Simulation summary

| compound | space group | system | method | result | observed |
|---|---|---|---|---|---|
| triclinic Bi2FeO5 | P1 | - | r²SCAN+U+rVV10 | density 8.78 g/cm³ | - |
| orthorhombic ScMoO4 | Pbcn | - | r²SCAN+U | density 4.92 g/cm³; energy above competing phases 37 meV/atom | - |
| tetragonal Co4Mn4Al3SiP4N16 | P-4 | - | r2SCAN | volume 10.3 Å³ per atom | - |
| LiMnO2 | Pmmn | - | r²SCAN+U | density 4.23 g/cm³; energy above competing phases 10 meV/atom | density = 4.2 g/cm³ (orthorhombic) |
| scheelite-type ScVO4 | I41/a | - | DD-r²SCANH | computed band gap 4.38 eV | ScVO4 (I41/amd): optical gap = 3.49 eV (77 K, lowest band of the luminescence excitation spectrum) |
| (001)-oriented tetragonal Ta5Mo2C5 surface | I4/mmm | - | r2SCAN | surface energy 1.77 J/m² | - |
| trigonal magnesium imide (MgNH) | P-3m1 | NSP calculation | r2SCAN | formation energy -0.71 eV per atom | - |
| (20-21)-oriented trigonal Hf2ZrNi9 surface | P-3m1 | NSP calculation | PBEsol | surface energy 2.17 J/m² | - |
| triclinic nitrogen(IV) oxide (NO2) | P-1 | - | rev-vdW-DF2 | formation energy -0.22 eV per atom | - |
| tetragonal CeCoB4 | P4/mmm | - | r2SCAN | shear modulus 167.6 GPa; Young's modulus 393 GPa | - |
| CuInGe2As4 | I-4 | - | r2SCAN | volume 23.5 Å³ per atom | - |
| trigonal Ag3B2 | P-3 | - | r2SCAN | formation energy 0.09 eV per atom | - |
| BaNiTiO4 | I4/mmm | - | r²SCAN+U | density 6.10 g/cm³; energy above competing phases 42 meV/atom | - |
| (11-20)-oriented hexagonal Co6Si2B surface | P-62m | - | r2SCAN | surface energy 2.34 J/m² | - |
| (11-23)-oriented rhombohedral Ti6Mo2Ge surface | R-3 | - | r2SCAN | work function 3.76 eV | - |
| triclinic MnTi2GeO6 | P1 | - | r²SCAN+U | volume 12.2 Å³ per atom | - |
| ZrTiCr2As2 | Pmc21 | (111) surface | r2SCAN | surface energy 1.63 J/m² | - |
| YFe3Al2 | P6/mmm | - | r2SCAN | volume 15.7 Å³ per atom | - |
| hexagonal magnesium metasilicate (MgSiO3) | P63/mmc | - | r2SCAN | shear modulus 95 GPa; Young's modulus 246 GPa | MgSiO3 (orthorhombic perovskite, Pnma): shear modulus = 184 GPa; MgSiO3 (phase not stated): Young's modulus = 90 GPa (ceramic) |
| Ir2MnSi | I4/mmm | - | r2SCAN | volume 13.4 Å³ per atom | - |
| CuSnOF7 | P21/c | - | r²SCAN+rVV10 | density 4.33 g/cm³; energy above competing phases 24 meV/atom; cohesive energy 3.66 eV/atom; states at Fermi level 0.34 per eV per atom | - |
| triclinic Ti2VTeSe4 | P-1 | - | r²SCAN+rVV10 | volume 21.5 Å³ per atom | - |
| cubic Tl4In2Se5 | P4132 | - | HSE06+D3 | computed band gap 1.23 eV | - |
| rhombohedral ordered Sr0.5Ca0.5SiF6 | R-3 | - | G0W0 with the Bethe-Salpeter equation (from r²SCAN) | computed optical gap by G0W0 and the Bethe-Salpeter equation 11.20 eV; computed binding energy of the exciton that the optical gap counts 1.65 eV | - |
| Sn(PO4)Cl | C2/c | - | r2SCAN | shear modulus 33 GPa; Young's modulus 87 GPa | - |
| orthorhombic CuPtMo2S6 | Pnma | - | r²SCAN+rVV10 | net magnetic moment 0.00 μB per atom | - |
| In13P11S3 | Cc | (010) surface | r²SCAN+rVV10 | ionization potential 5.75 eV | - |
| lonsdaleite germanium | - | - | r2SCAN | formation energy 0.02 eV per atom | - |
| NiMoO3 | R3c | - | r²SCAN+U | largest atomic moment 1.64 μB; magnetisation 0.00 T; lead of parallel spins over the best other order -59 meV per magnetic atom | - |
| monoclinic Y2Pt3Si | Pc | NSP calculation | r2SCAN | volume 19.2 Å³ per atom | - |
| NiAuO2(NO3) | Cmme | - | r²SCAN+rVV10 | volume 12.4 Å³ per atom | - |
| orthorhombic Ti2RhCu2Ge2Si2 | Cmcm | - | r2SCAN | volume 14.2 Å³ per atom | - |